Simulation summary

ordered InP0.4As0.6 (space group No. 5)
functional: HSE06 hybrid DFT
calculated smallest direct gap: 0.740 eV
hole conductivity effective mass (directional harmonic mean): 0.113 m_0
expt.: InP0.4As0.6 (alloy, F-43m): band gap = 0.79 eV (film, 77 K, photoluminescence)

TaNb2W4Mo intermetallic (space group No. 47), vanadium atom occupying a niobium lattice site, substituted fraction x = 1/8
functional: r2SCAN meta-GGA
ΔE_sub: 0.1 eV

magnesium zirconium oxide Mg2ZrO4 (space group No. 141)
functional: r2SCAN meta-GGA
lattice constant a: 6.105 Å
cell parameter along the c axis: 8.633 Å

Ba4Sr3Ca2 (space group C2/m), (010) surface, 13.3 Å film
functional: HSE06 hybrid DFT
calculated band gap E_g: 0.0 eV